DFT results

According to hybrid DFT (HSE06), Pt<sub>2</sub>HfS<sub>6</sub> (space group C2/m) (remark: doubtful: it includes the strain energy of another functional's geometry) has a ΔE<sub>f</sub> of -0.84 eV per atom.
At the SCAN level, AlB2-type chromium diboride shows a ΔE<sub>f</sub> of -0.38 eV per atom. Experimentally, it has a formation enthalpy of -31 kcal/mol (C32, hexagonal).
According to DFT (r2SCAN), Sn<sub>2</sub>Sc<sub>6</sub>N (space group P-3m1) has a ΔE<sub>f</sub> of -0.94 eV per atom.
At the DFT (LDA) level, ordered Sb<sub>2</sub>Se<sub>0.5</sub>Te<sub>2.5</sub> (space group C2/m) shows a ΔE<sub>f</sub> of -0.14 eV per atom.
According to r2SCAN+rVV10, InK<sub>2</sub>RbCl<sub>4</sub> (space group P2/m) has a ΔE<sub>f</sub> of -1.94 eV per atom.
At the DFT (r2SCAN) level, MoMgF<sub>6</sub> (space group R-3) (remark: doubtful: it relaxed to a cell whose proportions differ from the given one's by over 8%) shows a ΔE<sub>f</sub> of -3.13 eV per atom.
At the DFT (r2SCAN) level, ZnMg<sub>4</sub>S<sub>3</sub>Se<sub>2</sub> (space group Cm) shows a ΔE<sub>f</sub> of -1.44 eV per atom.
According to DFT-PBEsol, ordered Hg<sub>0.75</sub>Zn<sub>0.25</sub>Te (space group I-42m) has a ΔE<sub>f</sub> of -0.21 eV per atom.
According to r2SCAN+D3(BJ), ordered Ga<sub>0.75</sub>Al<sub>0.25</sub>Sb (space group Pmm2) (remark: doubtful: it includes the strain energy of another functional's geometry) has a ΔE<sub>f</sub> of -0.21 eV per atom.
At the revTPSS level, ordered Si<sub>0.5</sub>Ge<sub>0.375</sub>Sn<sub>0.125</sub> (space group Cm) (remark: doubtful: it includes the strain energy of another functional's geometry) shows a ΔE<sub>f</sub> of 0.14 eV per atom.
At the SCAN level, ZnNiGaAl (space group P4mm) shows a ΔE<sub>f</sub> of -0.22 eV per atom.
According to DFT (r2SCAN), MgZnSi2Sb4 (space group I-4) has a ΔE<sub>f</sub> of -0.06 eV per atom.
At the DFT (r2SCAN) level, NbNi2Zn3 (space group P4/mmm) shows a ΔE<sub>f</sub> of -0.19 eV per atom.
According to r2SCAN+SOC, CdZn<sub>3</sub>Be<sub>2</sub>Se<sub>2</sub>S<sub>2</sub>Te<sub>2</sub> (space group P1) has a ΔE<sub>f</sub> of -0.73 eV per atom.
At the PET-OMAD-S (machine-learned potential) level, vanadium aluminum carbide (space group R-3m) shows a ΔE<sub>f</sub> of -0.53 eV per atom. As measured, V2AlC (P63/mmc) has a formation enthalpy of -188.3 kJ/mol (298 K, from measured equilibrium temperature).
At the optPBE-vdW level, BaPdAs2 (space group Cmcm) shows a ΔE<sub>f</sub> of -0.84 eV per atom.
According to TM, Sc<sub>3</sub>GeSe<sub>2</sub> (space group Immm) has a ΔE<sub>f</sub> of -1.48 eV per atom.
According to DFT-PBEsol, W3Mn (space group Fm-3m) has a ΔE<sub>f</sub> of 0.12 eV per atom.
At the DFT-PBEsol level, AuPtNb<sub>2</sub> (space group I4/mmm) shows a ΔE<sub>f</sub> of -0.39 eV per atom.
At the SevenNet-0 (machine-learned potential) level, RhRbTe<sub>2</sub> (space group R-3m) shows a ΔE<sub>f</sub> of -0.64 eV per atom.
According to DFT (r2SCAN), MoPt2-type Ni<sub>2</sub>Cr has a ΔE<sub>f</sub> of 0.11 eV per atom.
At the optPBE-vdW level, MgHg2Zn3O6 (space group P3m1) shows a ΔE<sub>f</sub> of -1.33 eV per atom.
According to MACE-MPA-0 (machine-learned potential), Ga<sub>6</sub>ScMg (space group P4/mmm) has a ΔE<sub>f</sub> of -0.27 eV per atom.
According to SevenNet-0 (machine-learned potential), Ni<sub>2</sub>PdVGe<sub>2</sub> (space group P4mm) has a ΔE<sub>f</sub> of -0.36 eV per atom.